The (100) face of Ni2InBi (#31) (8.0-Å-thick slab) was studied in r2SCAN meta-GGA, where its E_vac − E_F equals 4.2 eV.
The (010) face of IrCuGe2 (#58) (6.6-Å-thick slab) was studied in PW91, where its E_vac − E_F equals 4.3 eV.
The (101) face of strontium iron arsenide (#139) (3.8-Å-thick slab) was studied in r2SCAN meta-GGA (remark: doubtful), where its E_vac − E_F equals 4.5 eV.
The (001) surface of Ni (Fm-3m) (6.9 Å film) was studied in DFT (PBEsol), where its E_vac − E_F equals 5.0 eV. Experiment gives it a work function of 5.22 eV ((001) face).
Within r2SCAN meta-GGA, the (10-10) face of LaPd2In (#194) (12.0-Å-thick slab) is found to have an E_vac − E_F of 3.2 eV.
Within r2SCAN meta-GGA, the (11-20) face of CoAl3 (#166) (8.4-Å-thick slab) (remark: doubtful) is found to have an E_vac − E_F of 4.0 eV.
Within r2SCAN meta-GGA, the (010) face of titanium disilicide (#71) (8.5-Å-thick slab) is found to have an E_vac − E_F of 4.4 eV. As measured, TiSi2 (Fddd) has a work function of 3.95 eV.
Within DFT (PBE), the (100) face of LiTiO2 (#141) (8.1-Å-thick slab) is found to have an E_vac − E_F of 2.1 eV.
Within DFT (PBE), the (001) face of ullmannite-type PdSbS (9.4-Å-thick slab) is found to have an E_vac − E_F of 4.8 eV.
Within DFT-LDA, the (001) surface of MnS2 (Pa-3) (5.5 Å film) (remark: doubtful) is found to have an E_vac − E_F of 5.0 eV.
Within DFT (PBEsol), the (110) face of CuAu-type NaBi (4.8-Å-thick slab) is found to have an E_vac − E_F of 2.9 eV.
The (100) face of Ti3MoN2 (#44) (8.2-Å-thick slab) was studied in DFT-LDA, where its E_vac − E_F equals 3.9 eV.
Within DFT (PBEsol), the (010) face of ordered Hf0.5Zr0.5Si (#26) (15.7-Å-thick slab) is found to have an E_vac − E_F of 3.9 eV.
Within DFT (PBE), the (10-10) face of delafossite copper indium oxide (#166) (3.9-Å-thick slab) is found to have an E_vac − E_F of 5.5 eV.
The (11-20) face of IrCoSi4 (#166) (5.8-Å-thick slab) was studied in DFT (PBE), where its E_vac − E_F equals 4.8 eV.
The (10-10) face of Zr2AlN MAX phase (11.2-Å-thick slab) was studied in DFT (PBEsol), where its E_vac − E_F equals 3.9 eV.
Within DFT (PBEsol), the (100) face of Ni3Fe (#139) (5.3-Å-thick slab) is found to have an E_vac − E_F of 4.6 eV.
Within RPBE, the (100) face of FeCoPt (#44) (3.9-Å-thick slab) is found to have an E_vac − E_F of 4.4 eV.
The (100) face of ZrTa2C3 (#11) (5.5-Å-thick slab) was studied in r2SCAN+D3(BJ)-ATM, where its E_vac − E_F equals 3.6 eV.
Within AM05, the (110) face of tetragonal tungsten silicide (6.8-Å-thick slab) is found to have an E_vac − E_F of 4.3 eV. Experimentally, WSi2 (I4/mmm) has a work function of 4.7 eV (300 K).
Within rev-vdW-DF2, a sheet of 1T-PtSe2 (P-3m1) (4 layers) is found to have an E_vac − E_F of 5.0 eV.
Within r2SCAN+D3(BJ), the (010) surface of Ga (Cmce) (19.1 Å film) is found to have an E_vac − E_F of 4.8 eV. When Ga (orthorhombic, Cmce) is measured, the work function is 4.2 eV.
Within DFT (PBEsol), the (010) face of Ga2AlSb3 (#44) (6.5-Å-thick slab) is found to have an E_vac − E_F of 4.8 eV.
Al_Ge in a sheet of germanium(II) sulfide (1 out of 16) was studied in DFT (PBE), where its E_vac − E_F equals 3.7 eV.
Within PBE+D3(BJ), a two-dimensional crystal of SnSeTe is found to have an E_vac − E_F of 5.1 eV.
Within DFT (PBE), a film, in (010) orientation, of cobalt ditelluride (approximately 9 Å thick, with S on the outermost Te sites) is found to have an E_vac − E_F of 5.0 eV.
The (010) face of nickel trialuminide (#12) (6.9-Å-thick slab) was studied in DFT-LDA, where its E_vac − E_F equals 4.3 eV.
A sheet of C (R-3m) (3 layers) was studied in DFT-LDA, where its E_vac − E_F equals 4.5 eV. As measured, C (P63/mmc) has a work function of 4.8 eV (film, 7 layers, Kelvin probe force microscopy in ultra-high vacuum).
A two-dimensional crystal of TaSSe (#160) (2-layer stack) was studied in PBE+D3(BJ) (remark: doubtful), where its E_vac − E_F equals 5.7 eV.
A film, in (101) orientation, of copper monoxide (approximately 8 Å thick, with S on the outermost O sites) was studied in PBE+D4, where its E_vac − E_F equals 5.3 eV.
The (100) face of D022-TiGa3 (#139) (7.5-Å-thick slab) was studied in r2SCAN meta-GGA, where its E_vac − E_F equals 4.5 eV.
Within DFT (PBE), the (10-11) surface of PtAs2 (P-3m1) (15.7 Å film) is found to have an E_vac − E_F of 4.7 eV.